DFT results

formula & space group & system & method & remark & result & measured \\
\hline
cubic ordered Si$_{0.625}$Ge$_{0.375}$ & P$\bar{4}$3m & - & DFT-PBE & - & mean atomic volume 21.7 Å^3/atom & - \\
In2Se2HI & Pmm2 & - & DFT (LDA) & doubtful: it includes the strain energy of another functional's geometry & ΔH$_f$ -0.17 eV per atom & - \\
trigonal ZnAl$_2$ intermetallic & P$\bar{3}$m1 & -3% biaxial strain in the (0001) plane, other dimensions held & PET-OMAD-S (machine-learned potential) & - & lowest optical-branch frequency at the BZ center (negative for an imaginary mode) 111.4 cm-1 & - \\
rhombohedral lithium iron nickel oxide (Li$_4$Fe$_3$NiO$_8$) & R$\bar{3}$m & - & PBE+U & - & calculated E$_{CBM}$ − E$_{VBM}$ over the mesh k-points only (may exceed the true E$_g$, taken as 0 if below 0.1 eV) 0.00 eV & - \\
monoclinic ordered Si$_{0.5}$Ge$_{0.25}$Sn$_{0.25}$ & Pm & +1.5% biaxial strain in the (010) plane & DFT-r2SCAN & - & energy difference ΔE with respect to the unstrained lattice 5.189 meV/atom; mean in-plane stress (negative in compression) 2.262 GPa & - \\
Hf3S5Se & P3m1 & - & PET-OMAD-S+D3(BJ) (machine-learned potential) & - & lowest optical-branch frequency at the BZ center (negative for an imaginary mode) 27.23 cm-1 & - \\
tetragonal TiWNi$_2$ intermetallic & P4/mmm & - & DFT-PBEsol & - & DOS near E$_F$ (about ±0.2 eV) 0.946 states/eV per atom; mean magnitude of the group velocity on the Fermi surface 2.941 10⁵ m/s; electron spin polarization in an energy window around E$_F$ 0.21 %; maximum atom-resolved spin moment 0.147 μ_B & - \\
orthorhombic Hf$_3$GeO$_8$ & Amm2 & - & DFT (LDA) & doubtful & harmonic average of the effective mass of holes over crystal directions 1.567 m0 & - \\
Ba2ZnN2 & I4/mmm & -1% biaxial strain in the (100) plane & DFT (LDA) & - & mean atomic volume 21.0 Å^3/atom & unstrained Ba2ZnN2 (I4/mmm): volume 22.51 Å³/atom (diffraction) \\
tetragonal manganese cobalt gallium silicide (Mn$_3$Co$_3$GaSi) & P4mm & - & DFT-PBEsol & - & theoretical density 8.204 g/cm³; average nearest-neighbour interatomic distance 2.401 Å; unit-cell parameter a 3.866 Å; c 5.950 Å; ⟨d⟩ from the Si site to its 12 NNs 2.515 Å & - \\
w-BN & P63mc & - & rVV10 & - & speed of sound (longitudinal, polycrystalline) 15.91 km s⁻¹; v$_t$ (polycrystal) 10.51 km s⁻¹; elastic Debye temperature θ$_D$ 1880 K & longitudinal speed of sound 16000 m/s (wurtzite, orientational average, inelastic X-ray scattering), transverse speed of sound 11450 m/s (wurtzite, orientational average, inelastic X-ray scattering), Debye temperature 1400 K (wurtzite, 300 K) \\
tetragonal FeNi$_2$ intermetallic & I4/mmm & on the lattice of PtNi2 & DFT-PBE & - & DOS near E$_F$ (about ±0.2 eV) 0.903 states/eV per atom; mean magnitude of the group velocity on the Fermi surface 3.345 10⁵ m/s; electron spin polarization in an energy window around E$_F$ -59.07 %; maximum atom-resolved spin moment 2.809 μ_B & - \\
orthorhombic MgGeN2 & Pna21 & - & DFT-PBE & without LO-TO splitting & maximum zone-center phonon frequency (no LO-TO splitting) 746 cm-1 & - \\
orthorhombic niobium vanadium oxide (NbV$_3$O$_8$) & Pmmm & +3% shear strain between [100] and [010] & DFT-PBEsol & - & average nearest-neighbour interatomic distance 1.928 Å; minimum first-shell distance around O 1.914 Å; longest O–neighbour distance in the first coordination sphere 1.979 Å & - \\
ordered ZrTe$_{1.5}$Se$_{0.5}$ & - & 2D sheet & DFT-PBE & - & calculated band gap E$_g$ 0.00 eV & - \\
rhombohedral BaTiO3 & R3m & -1% biaxial strain in the (0001) plane & DFT-PBE & - & mean atomic volume 13.3 Å^3/atom & unstrained BaTiO3 (R3m): volume 12.84 Å³/atom (diffraction) \\
cubic ScMg intermetallic & Pm$\bar{3}$m & on the lattice of CeMg & DFT-PBE & - & calculated band gap E$_g$ 0.00 eV & - \\
Ru3Ni & Pmmm & - & DFT-PBEsol & - & longest Ni–neighbour distance in the first coordination sphere 2.641 Å & - \\
zinc-blende indium(III) nitride & - & -2.4% biaxial strain in the (001) plane & DFT-PBEsol & - & theoretical density 7.054 g/cm³; average nearest-neighbour interatomic distance 2.145 Å; minimum first-shell distance around N 2.145 Å; longest N–neighbour distance in the first coordination sphere 2.145 Å; out-of-plane strain ε$_⊥$ for the (001) orientation 3.132 % & unstrained InN (cubic, F-43m): density 6.97 g/cm³ (X-ray) \\
Ca2In2O5 & C2/c & - & DFT (LDA) & - & ΔH$_f$ -2.46 eV per atom & - \\
monoclinic strontium lutetium aluminum germanide (SrLuAl$_4$Ge$_4$) & P2/m & +1.6% biaxial strain in the (001) plane & DFT-PBEsol & - & DOS near E$_F$ (about ±0.2 eV) 0.234 states/eV per atom & - \\
rock-salt potassium bromide & Fm$\bar{3}$m & - & DFT-r2SCAN & - & mean atomic volume 36.1 Å^3/atom & volume 35.94 Å³/atom (diffraction) \\
ScAlIn2N4 & P2/m & - & PET-OMAD-S (machine-learned potential) & - & mean atomic volume 11.2 Å^3/atom & - \\
monoclinic scandium yttrium aluminum nitride (ScYAl$_2$N$_4$) & Pm & - & DFT-PBEsol & - & mean atomic volume 13.1 Å^3/atom & - \\